First-principles data

Compound & Symmetry & Case & Theory & Remark & Calculated smallest direct gap [eV] & experiment \\
\hline
WSeTe & - & sheet, +3% biaxial strain in its plane & HSE06@PBE & - & 1.445 & - \\
CdI2-type hafnium disulfide & - & under biaxial strain of -1.5% in the (0001) plane, other dimensions fixed & PBE+D3(BJ) & - & 1.700 & - \\
Bi3SbSe6 & - & nanosheet & rSCAN & - & 1.300 & - \\
ZrS3 & P21/m & on the lattice of TiS3 & hybrid DFT (HSE06) & doubtful: the step to a band edge, which was taken from another method's bands, may not hold here & 1.125 & unstrained ZrS3 (ZrSe3 type, P21/m): smallest direct gap 2.57 eV (single crystal, E perpendicular to b, optical absorption) \\
trigonal ZrSnS4 & No. 156 & [1-100]–[0001] shear strain: +3% & PBE+D3(BJ) & - & 1.511 & - \\
SiSn & P63mc & - & r2SCAN+rVV10 & - & 0.426 & - \\
4H-silicon carbide & - & biaxial ε_∥ = +2%, (11-20) plane & WC & - & 3.079 & unstrained SiC (cubic, F-43m): smallest direct gap 6.0 eV (300 K) \\
monoclinic Sc2InAlN4 & No. 10 & biaxial ε_∥ = -0.5%, (001) plane & hybrid DFT (HSE06) & - & 2.692 & - \\
ScGa2AlN4 & Pm & +2% uniaxial strain along [010] & DFT-PBE & - & 2.597 & - \\
Mg2ZnO3 & P-3m1 & +2.4% biaxial strain in the (0001) plane, other dimensions held & GW (G0W0 from PBE) & - & 5.205 & - \\
SnBiSbTe4 & - & nanosheet, +3% in-plane biaxial strain & PW91 & - & 0.786 & - \\
Al3As2Sb & I-4m2 & - & PBE0 & - & 2.560 & - \\
α-cristobalite silica & - & biaxial ε_∥ = +2%, (110) plane & hybrid DFT (HSE06) & - & 7.534 & unstrained SiO2 (P42/mnm): optical gap 8.75 eV (single crystal, 290 K, optical absorption threshold) \\
tetragonal LiCuBr2 & No. 115 & - & GW (G0W0 from PBE) & - & 3.124 & - \\
monoclinic Y2TaNO8 & No. 8 & - & HSEsol & - & 1.047 & - \\
monoclinic HfO2 & P21/c & -1% uniaxial strain along [001] & HSE06@PBE & - & 6.014 & unstrained HfO2 (monoclinic, P21/c): smallest direct gap 5.61 eV (powder, 300 K, diffuse reflectance) \\
rhombohedral Zn2SnGeO6 & No. 146 & uniaxial [0001] strain of +1.5% & DFT-PBEsol & - & 1.288 & - \\
trigonal In3GaSe3S & No. 156 & - & HSE06@PBE & - & 1.055 & - \\
trigonal YLuO3 & No. 164 & - & DFT-PBE & - & 4.258 & - \\
orthorhombic Ti2N2O & No. 36 & [100]–[001] shear strain: +2.4% & DFT-PBE & - & 2.155 & - \\
orthorhombic LiNbO3 (lithium niobate) & No. 38 & - & AM05 & - & 3.381 & LiNbO3 (R3c): smallest direct gap 3.9 eV (single crystal, 298 K, direct transition) \\
monoclinic ZrSiN2O & No. 9 & using the GeSiN2O cell parameters & DFT (r2SCAN) & - & 3.609 & - \\
tetragonal LiAlSi2N4 & No. 82 & - & HSE06@PBE & - & 4.958 & - \\
tetragonal ZrSnSe4 & No. 82 & - & PBE0@PBE & - & 2.658 & - \\
HfZrSi2O8 & I-4 & +2% uniaxial strain along [001], other dimensions held & hybrid DFT (HSE06) & - & 6.343 & - \\
monoclinic WMoS2Se2 & No. 8 & uniaxial [010] strain of +1.6%, laterally clamped & GW (G0W0 from PBE) & - & 1.722 & WMoS2Se2 (alloy, P63/mmc): optical gap 1.74 eV (nanostructure, UV-Vis absorbance) \\
TlSe-type thallium indium ditelluride & - & - & rSCAN & - & 0.982 & - \\
cubic Ba2BiSbO6 & No. 225 & under biaxial strain of +2.4% in the (001) plane, other dimensions fixed & GLLB-SC & - & 4.128 & - \\
Mg3Zn2O5 & R-3m & -4.5% biaxial strain in the (0001) plane, other dimensions held & DFT (LDA) & - & 2.469 & - \\
trigonal Al4TeSe2S & No. 156 & uniaxial [1-100] strain of +1.6%, laterally clamped & HSE06@PBE & - & 1.878 & - \\
trigonal Hf2ZrS6 & No. 164 & biaxial ε_∥ = -0.75%, (0001) plane & HSE06@PBE & - & 2.641 & - \\
2H-MoTe2 & P63/mmc & +1.2% uniaxial strain along [1-100] & HSE06@PBE & - & 1.349 & MoTe2 (P63/mmc): smallest direct gap 1.06 eV (roughly, as the A exciton's energy, at an unstated temperature, by spectroscopic ellipsometry, on exfoliated multilayer flakes) \\